Calculated properties

According to HSE06 hybrid DFT, B₂Na₂O₆Pb in No. 148 has a calculated band-gap energy of 3.2 eV.

According to r2SCAN, Reuss's bound at 300 K, Y3Pd2Zn9 in Immm has a bulk modulus in the Reuss approximation at T = 300 K from the r2SCAN meta-GGA of 88.1 GPa.

According to the bands' velocities (r2SCAN, with PBEsol's spin-orbit correction), SSb₄Sc₅ in No. 87 (spin-orbit: if heavy) has a ħω_p (r²SCAN) of 3.09 eV.

At the r2SCAN meta-GGA level, monoclinic V6C5 in C2/m shows a ħω_p (r²SCAN) of 3.25 eV, an electrical resistivity of a square nanowire 8 nm wide at 300 K (r2SCAN) of 38.7 μΩ·cm, a phonon-limited resistivity at 77 K from the Ziman formula (r2SCAN) of 1.42 μΩ·cm, an electron transport lifetime τtr at 300 K (Drude model, r2SCAN) of 15.2 fs, a phonon-limited (1/ρ)(dρ/dT) at T = 300 K from r2SCAN of 0.493 % per K and a ratio of the largest to the smallest principal resistivity of 1.40.

According to r2SCAN meta-GGA, La₃OZn in No. 74 has a formation energy per atom of -1.4 eV per atom.

At the r2SCAN meta-GGA level, AlSi₃Sr₂ in No. 44 shows a compression modulus of 55 GPa.

At the the Boltzmann equation for a metal (on r2SCAN's electron-phonon coupling, with PBEsol's spin-orbit correction) level, Ba₂CuPt in No. 160 shows an electron λ_mfp (300 K, r2SCAN, any SOC correction applied) of 6.3 nm, a resistivity due to electron-phonon scattering at 300 K of 36.28 μΩ·cm, a ρ(300 K) for 8 nm × 8 nm wire (r2SCAN, SOC-corrected where applicable) of 51.5 μΩ·cm, an electron transport relaxation time τtr at 300 K (Drude model, r2SCAN, incl. any SOC correction) of 13.4 fs, a resistivity anisotropy ρ_max/ρ_min (r2SCAN, with any spin-orbit correction) of 1.12 and an electrical resistivity due to phonon scattering at 300 K in the direction of highest conductivity (r²SCAN plus any spin-orbit coupling correction) of 35.00 μΩ·cm.

According to r2SCAN meta-GGA, FeGa₂Zr₆ in No. 189 has a formation energy per atom of -0.3 eV per atom.

At the HSE06 hybrid DFT level, AgTeY₂ in No. 63 shows an atomic volume of 27 Å3/atom.

According to r2SCAN+rVV10, La₃Se₆Y in No. 148 has a compression modulus of 54 GPa.

At the r2SCAN meta-GGA level, CaPdCu in Pnma shows an atomic volume of 19 Å3/atom.

According to DFT (PBEsol), calcium monoaluminate-II has a modulus of elasticity in shear of 45 GPa and an E-modulus of 115 GPa.

At the r2SCAN, Reuss's bound at 300 K level, AlNi₂Y₂ in No. 71 shows a bulk modulus in the Reuss approximation at T = 300 K from the r2SCAN meta-GGA of 91.0 GPa.

At the r2SCAN+rVV10 level, the (211) surface of GaIn₂Na in No. 123 shows a vacuum work function of 3.2 eV.

According to r2SCAN+rVV10, Ni3TeSe in R3 has a modulus of elasticity in shear of 50 GPa and an E-modulus of 130 GPa.

According to r2SCAN meta-GGA, GeTe₃Y₄ in No. 166 has a transport spin polarization (negative if minority spins dominate) of 0.00 %, a smallest principal value of the plasma frequency tensor of 2.64 eV, a largest principal plasma frequency of 3.55 eV, a bulk resistivity times mean free path, ρ0λ of 27.8 10⁻¹⁶ Ω m², a best-axis resistivity scaling figure of merit ρ0 × λ of 24.1 10⁻¹⁶ Ω m² and a ρλ along the worst axis of 40.3 10⁻¹⁶ Ω m².

According to AMSET without the carriers' screening of phonons (r2SCAN's bands fitted to HSE06's, with spin-orbit coupling), MgTe in F-43m (temperature: 600, bands: hse06, carriers: electrons, doping: 19) has a Seebeck coefficient calculated with AMSET at 600 K and an electron concentration of 10¹⁹ cm⁻³ of -195 μV K⁻¹, a (S²σ)_max (n-type, T = 600 K, AMSET) of 6.3 μW/(cm K²), an AMSET-calculated best-axis power factor (PF) at 600 K, maximized over electron concentration of 6.3 μW/(cm K²), an n-type power factor anisotropy at 600 K (AMSET, best-axis peak over worst-axis value at the same doping) of 1.0 and a maximum n-type thermoelectric figure of merit at 600 K for an assumed κL of 0.20.

At the AMSET without the carriers' screening of phonons (r2SCAN's bands fitted to HSE06's, with spin-orbit coupling) level, Cu2ZnSiTeSe3 in P1 (temperature: 600, bands: hse06, carriers: electrons, doping: 19) shows an AMSET electron drift mobility at T = 600 K of 237 cm²/(V s), an electron drift mobility along the second-best axis at T = 600 K from AMSET of 238 cm²/(V s), a polar optical phonon (POP) fraction of intrinsic electron scattering at 600 K of 91 %, a 1/τ_POP (electrons, pure crystal, 600 K) of 31.6 per ps, an electron mobility at n = 10¹⁹ cm⁻³ and 600 K (AMSET) of 136 cm²/(V s) and an AMSET n-type conductivity at 600 K for n = 10¹⁹ cm⁻³ of 218 S/cm.

According to r2SCAN+U+rVV10, TiSiO3 in C2/m has a calculated band-gap energy of 0.9 eV.

According to r2SCAN meta-GGA, Ca₂InO₆Ru in No. 12 has a magnetization M of 0.0 Bohr magnetons per atom.

At the r2SCAN0 level, rock-salt baria (remark: without LO-TO splitting) shows an ω_max(Γ) of 119 1/cm. Experimentally, it has a highest zone-centre phonon of 146 cm⁻¹ (infrared TO mode).

At the r2SCAN meta-GGA level, Ru₄U₂Y₃ in No. 139 shows a density of 10.73 g cm⁻³, an energy above the lowest-energy combination of other phases of 127 meV per atom, a cohesive energy of the solid of 5.75 eV per atom and a total density of states (TDOS) at EF of 0.79 per eV per atom.

According to strained cells' levels (r2SCAN, without spin-orbit coupling), ordered GeTe₀.₇₅Se₀.₂₅ in No. 160 has a CBM deformation potential E_def of 1.1 eV.

According to r2SCAN+rVV10, SbSe₂ in No. 12 has a modulus of elasticity in shear of 14 GPa and an E-modulus of 35 GPa.